Calculated properties

r2SCAN+rVV10 predicts that MoRu4Co(11-20) (space group P-6m2) (6.7 Å thick film) has a calculated electronic band gap of 0.0 eV. HSE03 predicts that the (11-20) surface of CdInPS (space group R3m) (8.3 Å film) has a calculated electronic band gap of 2.1 eV. HSE06 hybrid DFT predicts that BaCu2P2 (space group P4/nmm) has a calculated electronic band gap of 0.0 eV. HSE06 hybrid DFT predicts that the (11-20) surface of ZrNiAuAl (space group P-3m1) (10.6 Å film) has a calculated electronic band gap of 0.0 eV. HSEsol gives LaCuAlSi2(100) (space group I-4m2) (8.1 Å thick film) a calculated electronic band gap of 0.0 eV. r2SCAN meta-GGA predicts that Ba2Rh(110) (space group P42/mnm) (10.1 Å thick film) has a calculated electronic band gap of 0.0 eV. HSEsol predicts that a (110) film of YAg2In (about 10 Å thick, with Cu for the outermost Ag) has a calculated electronic band gap of 0.0 eV. r2SCAN meta-GGA predicts that the (111) surface of PtO2 (space group Pa-3) (8.5 Å film) has a calculated electronic band gap of 0.0 eV. Experiment gives PtO2 (P-3m1) a band gap of 1.3 eV (film, optical). optB88-vdW gives the (111) surface of ScRh3 (space group Pm-3m) (4.5 Å film) a calculated electronic band gap of 0.0 eV. DFT-LDA predicts that ordered PbS0.5Te0.5 (space group C2/m) has a calculated electronic band gap of 0.5 eV. HSEsol gives hexagonal close-packed Ru(10-11) (8.2 Å thick film) a calculated electronic band gap of 0.0 eV. Experimentally, bulk Ru (hexagonal, P63/mmc) has a band gap of 0 eV (a metal, no gap). DD-PBE0 gives Sr2SCl2 (space group C2/m) a calculated electronic band gap of 6.1 eV.